First-principles data

When rocksalt scandium monoselenide (Fm-3m, #225) is calculated with PET-MAD-S 1.6 (machine-learned potential) (remark: without LO-TO splitting), the maximum zone-center phonon frequency (no LO-TO splitting) is 249 cm⁻¹.
When ordered Sn0.25Si0.75 (P3m1, #156) is calculated with GFN1-xTB (tight binding) (remark: without LO-TO splitting), the maximum zone-center phonon frequency (no LO-TO splitting) is 448 cm⁻¹.
We ran PET-MAD-S 1.6 (machine-learned potential) on AlCu (P-6m2, #187) (+1% uniaxial strain along [1-100]) (remark: without LO-TO splitting) and found that its maximum zone-center phonon frequency (no LO-TO splitting) is 312 cm⁻¹.
We ran r²SCAN on WN2 (tungsten dinitride) (P-6m2, #187) (+2% uniaxial strain along [1-100], other dimensions held) (remark: without LO-TO splitting) and found that its maximum zone-center phonon frequency (no LO-TO splitting) is 1055 cm⁻¹.
We ran GFN1-xTB (tight binding) on Si3Ge2Sn (P3m1) (+1.2% biaxial strain in the (0001) plane) (remark: without LO-TO splitting) and found that its maximum zone-center phonon frequency (no LO-TO splitting) is 397 cm⁻¹.
We ran LDA on PbSiAs2 (R3m) (remark: without LO-TO splitting) and found that its maximum zone-center phonon frequency (no LO-TO splitting) is 441 cm⁻¹.
We ran PET-OMAD-S (machine-learned potential) on Ga3V3N8 (P-6, #174) (remark: without LO-TO splitting) and found that its maximum zone-center phonon frequency (no LO-TO splitting) is 917 cm⁻¹.
We ran SevenNet-0 (machine-learned potential) on Ba2MnCoO6 (P4/mmm) (remark: without LO-TO splitting) and found that its maximum zone-center phonon frequency (no LO-TO splitting) is 446 cm⁻¹.
We ran GGA-PBE on rutile SnO2 (P42/mnm) (+1.5% biaxial strain in the (001) plane) (remark: without LO-TO splitting) and found that its maximum zone-center phonon frequency (no LO-TO splitting) is 682 cm⁻¹. When unstrained SnO2 (rutile, P42/mnm) is measured, the highest zone-centre phonon is 782 cm⁻¹ (single crystal, B2g).
When Ta2NbN3 (R32, #155) (-1.6% biaxial strain in the (10-10) plane) is calculated with SevenNet-l3i5 (machine-learned potential) (remark: without LO-TO splitting), the maximum zone-center phonon frequency (no LO-TO splitting) is 597 cm⁻¹.
When Cd3Sb2 (Pn-3m, #224) is calculated with GGA-PBEsol (remark: without LO-TO splitting), the maximum zone-center phonon frequency (no LO-TO splitting) is 136 cm⁻¹.
We ran SevenNet-l3i5 (machine-learned potential) on LiBSiS4 (I-4, #82) (remark: without LO-TO splitting) and found that its maximum zone-center phonon frequency (no LO-TO splitting) is 610 cm⁻¹.
We ran PET-OMat-S (machine-learned potential) on SnPbGe2 (Cm, #8) (remark: without LO-TO splitting) and found that its maximum zone-center phonon frequency (no LO-TO splitting) is 206 cm⁻¹.
When CsCl-type TaMo (+1.8% shear strain between [001] and [110]) is calculated with EAM (force field) (remark: without LO-TO splitting), the maximum zone-center phonon frequency (no LO-TO splitting) is 181 cm⁻¹.
We ran PET-OMAD-S+D3(BJ) (machine-learned potential) on gray selenium (Se) (-4.5% uniaxial strain along [1-100]) (remark: without LO-TO splitting) and found that its maximum zone-center phonon frequency (no LO-TO splitting) is 239 cm⁻¹. As measured, unstrained Se (chain-structured selenium, P3121) has a highest zone-centre phonon of 236 cm⁻¹ (powder, Raman spectroscopy).
We ran MACE-MPA-0 (machine-learned potential) on Pb2NbTiO6 (P4/mmm, #123) (remark: without LO-TO splitting) and found that its maximum zone-center phonon frequency (no LO-TO splitting) is 455 cm⁻¹.
When ZrWN (Cm, #8) is calculated with PET-MAD-S 1.6 (machine-learned potential) (remark: without LO-TO splitting), the maximum zone-center phonon frequency (no LO-TO splitting) is 622 cm⁻¹.
When a nanosheet of TaSnS4 (on the lattice of TaSnSe4) is calculated with GGA-PBE (remark: without LO-TO splitting), the maximum zone-center phonon frequency (no LO-TO splitting) is 323 cm⁻¹.
When a nanosheet of WTe2 (tungsten(IV) telluride) (-0.8% biaxial strain in its plane) is calculated with GGA-PBEsol (remark: without LO-TO splitting), the maximum zone-center phonon frequency (no LO-TO splitting) is 248 cm⁻¹.
We ran GGA-PBEsol on In2YAlN4 (Pm, #6) (remark: without LO-TO splitting) and found that its maximum zone-center phonon frequency (no LO-TO splitting) is 657 cm⁻¹.
We ran GFN1-xTB (tight binding) on hexagonal indium mononitride (+1.5% biaxial strain in the (0001) plane, other dimensions held) (remark: without LO-TO splitting) and found that its maximum zone-center phonon frequency (no LO-TO splitting) is 418 cm⁻¹. Experiment gives InN (F-43m) a highest zone-centre phonon of 457 cm⁻¹ (film, Raman scattering).
We ran PET-OMat-S (machine-learned potential) on Ge3Si5C5Sn3 (R3m, #160) (remark: without LO-TO splitting) and found that its maximum zone-center phonon frequency (no LO-TO splitting) is 747 cm⁻¹.
We ran GGA-PBEsol on RbCaInP2 (P-4m2, #115) (-1.2% biaxial strain in the (001) plane) (remark: without LO-TO splitting) and found that its maximum zone-center phonon frequency (no LO-TO splitting) is 325 cm⁻¹.
When SnHfS4 (P-3m1, #164) (on the lattice of SnPtS4) is calculated with PET-OMAD-S+D3(BJ) (machine-learned potential) (remark: doubtful: it relaxed to a cell whose proportions differ from the given one's by over 8%; without LO-TO splitting), the maximum zone-center phonon frequency (no LO-TO splitting) is 375 cm⁻¹.
When SrSnTi2O6 (P4/mmm, #123) is calculated with MACE-MPA-0 (machine-learned potential) (remark: without LO-TO splitting), the maximum zone-center phonon frequency (no LO-TO splitting) is 684 cm⁻¹.
When TlAlSb2 (P-4m2) (+3% shear strain between [100] and [001]) is calculated with PET-OMAD-S (machine-learned potential) (remark: without LO-TO splitting), the maximum zone-center phonon frequency (no LO-TO splitting) is 293 cm⁻¹.
When MgScAlO4 (R3m) (+1.5% biaxial strain in the (0001) plane, other dimensions held) is calculated with GGA-PBE (remark: without LO-TO splitting), the maximum zone-center phonon frequency (no LO-TO splitting) is 686 cm⁻¹. Experimentally, unstrained MgScAlO4 (alloy, R-3m) has a highest zone-centre phonon of 840 cm⁻¹ (polarised Raman scattering).
When a nanosheet of SnZnTe2 (+1.5% biaxial strain in its plane) is calculated with GGA-PBE (remark: without LO-TO splitting), the maximum zone-center phonon frequency (no LO-TO splitting) is 189 cm⁻¹.
When ordered TiSi0.5Ge0.5 (C2/m, #12) (-1% biaxial strain in the (001) plane) is calculated with GGA-PBEsol (remark: without LO-TO splitting), the maximum zone-center phonon frequency (no LO-TO splitting) is 362 cm⁻¹.
When GaVC2 (R3m, #160) is calculated with GGA-PBE (remark: without LO-TO splitting), the maximum zone-center phonon frequency (no LO-TO splitting) is 778 cm⁻¹.
We ran PBE+D3(BJ) on WCrO6 (Pm, #6) (remark: without LO-TO splitting) and found that its maximum zone-center phonon frequency (no LO-TO splitting) is 1031 cm⁻¹.
We ran MACE-MPA-0 (machine-learned potential) on PtPd3Si4 (Amm2) (remark: without LO-TO splitting) and found that its maximum zone-center phonon frequency (no LO-TO splitting) is 342 cm⁻¹.